Simulation summary

M-TaYO4 in C2/c, no. 15 | HSE | lattice constant a 6.966 Å | lattice constant b 10.96 Å | lattice constant c 5.048 Å; vs experimental value: b = 10.922 Å (powder X-ray diffraction, on the paper's own axes)
tetragonal Al2AgZr2(100) surface in P4/mbm, no. 127, 9.9 Å thin film | r2SCAN+SOC (remark: doubtful: it includes the strain energy of another functional's geometry) | surface energy 1.88 J/m²
monoclinic SnCuAuAg(010) surface in P2_1/m, no. 11, 9.0 Å thin film | PET-OMAD-S (machine-learned potential) | surface energy 0.90 J/m²
rhombohedral Sn2Se3 in R-3m, no. 166, isolated sheet, 1-layer slab | HSE06+D3(BJ) | density of states within about 0.2 eV of the Fermi level 0.279 states/eV per atom
tetragonal Pt2Si, Ca(Pt) defect, sublattice concentration 1/16 | PET-OMat-S (machine-learned potential) (remark: doubtful) | substitution energy 1.64 eV
hexagonal Al2InC(10-10) surface in P6_3/mmc, no. 194, 10.8 Å thin film | HISS | work function 3.78 eV
CaRhGa3 in I4mm, Si substituting for Ga (8-fold site), 1 in 15 | r2SCAN+SOC | density of states within about 0.4 eV of the Fermi level 0.444 states/eV per atom
monoclinic Hg6Cd9TeSe14 in Cm, no. 8 | WC | theoretical gap between filled and empty levels 0.000 eV
Zn2SiF8 in C2/m, (001) surface, 8.5 Å film | AM05 | ionization energy 8.37 eV
hexagonal Al3Cu2PtZr3(10-10) surface in P-62m, no. 189, 5.7 Å thin film | r²SCAN | theoretical band gap 0.00 eV
monoclinic Al2Co3Rh3 in Pm, no. 6 | r²SCAN (remark: doubtful: the cell isn't fully relaxed) | volume 12.7 Å³ per atom
rhombohedral Pb4S3Se in R-3m, no. 166, neutral v(Pb) defect (next to 6 S), vs. pure elements, 32 atoms/cell | r²SCAN | formation energy 2.56 eV